First-principles data

SnLi4SiS6 in P1, no. 1, +4.5% [100] uniaxial strain; PBEsol+D3; volume 20.2 Å3/atom
intermetallic Ti7Mn2 in C2/m, no. 12, biaxial ε∥ = +1.6%, (001) plane; SevenNet-l3i5 (machine-learned potential); volume 15.4 Å3/atom
PbCsGeO3F in P-6m2, no. 187; HSE06; volume 21.6 Å3/atom
sodium gold cobalt oxide (Na2AuCoO4) in Pm, no. 6; PBEsol; volume 14.0 Å3/atom
rubidium potassium cadmium oxide (RbKCdO2) in I4mm, no. 107, biaxial ε∥ = +1.5%, (001) plane; PBEsol; volume 23.1 Å3/atom
MnIn2 in P4/mmm; optPBE-vdW; volume 21.8 Å3/atom
Zn5CaSe2Te4 in P3m1, no. 156; PBEsol; volume 28.0 Å3/atom
BaZrPd2Sb2 in P-3m1, -3% biaxial strain in the (0001) plane; r²SCAN; volume 24.2 Å3/atom
Ga5AsSb4 in I-4; LAK; volume 29.2 Å3/atom
lanthanum iridium nickel phosphide (La2Ir3NiP4) in P-4m2, no. 115; CHGNet 0.3.0 (machine-learned potential); volume 16.9 Å3/atom
ruthenium cobalt silicide (RuCo2Si4) in R-3m, no. 166; r²SCAN; volume 13.1 Å3/atom
GeBiSbTe4 in Cm, -2.4% biaxial strain in the (100) plane; rev-vdW-DF2; volume 31.6 Å3/atom
Sb4Se3 in R-3m, no. 166; r2SCAN+D3(BJ); volume 28.3 Å3/atom
intermetallic MnGa2Al6 in P-62m, no. 189, +1% [0001] uniaxial strain; mBEEF; volume 15.5 Å3/atom
CuEuSH in P4/nmm, no. 129; PBEsol; volume 14.6 Å3/atom
C15H10O2 in P-1; PET-OMAD-S+D3(BJ) (machine-learned potential); volume 9.0 Å3/atom; vs measured: volume = 9.78 Å³/atom (296 K, diffraction)
intermetallic TaNi6Cd in P4/mmm, no. 123; LAK; volume 13.0 Å3/atom
intermetallic Fe3PtNi4 in C2/m, no. 12; EAM (force field); volume 11.3 Å3/atom
In7N3Sb2As2 in P1, no. 1, pressurized to 1.5 GPa; PET-MAD-S 1.6 (machine-learned potential); volume 22.8 Å3/atom
Ru4Zr2NbGe2Si2 in Immm, no. 71; PET-OMAD-S (machine-learned potential); volume 15.5 Å3/atom
magnesium titanium oxide (MgTiO3) in P4mm, no. 99; rev-vdW-DF2; volume 12.5 Å3/atom; vs measured: MgTiO3 (R-3): volume = 10.25 Å³/atom (diffraction)
MnFe4Pd2Ni in P4/mmm, -1.2% uniaxial strain along [100]; PET-OMat-S (machine-learned potential); volume 12.4 Å3/atom
beta-cristobalite SiO2 in Fd-3m, no. 227; r²SCAN; volume 16.9 Å3/atom; vs measured: volume = 15.04 Å³/atom (diffraction)
Sb2InSn in P4/mmm, no. 123; r2SCAN-L; volume 28.7 Å3/atom
RhCo4RuMoTa in Amm2, no. 38, +1.5% [100] uniaxial strain; r²SCAN; volume 12.5 Å3/atom
GeF4 in C2/c, no. 15; HSE06+D3 (remark: doubtful: two programs disagree under rev-vdW-DF2); volume 15.7 Å3/atom; vs measured: GeF4 (I-43m): volume = 16.50 Å³/atom (diffraction)
Li4SiGeS6 in Cm, +3% biaxial strain in the (001) plane; SOGGA; volume 19.9 Å3/atom
double perovskite BiCuCs2Cl6; WC; volume 27.8 Å3/atom
vanadium molybdenum zirconium nitride (V2MoZrN4) in P-6m2, no. 187; MACE-MPA-0 (machine-learned potential); volume 10.1 Å3/atom
sodium scandium selenide (NaScSe2) in P63/mmc, no. 194; TM; volume 22.8 Å3/atom
zirconium cobalt palladium silicide (Zr2CoPdSi2) in C2/m, no. 12; PET-OMat-S (machine-learned potential); volume 15.8 Å3/atom
intermetallic Co2PtAl3 in P3m1, no. 156; PBEsol; volume 13.7 Å3/atom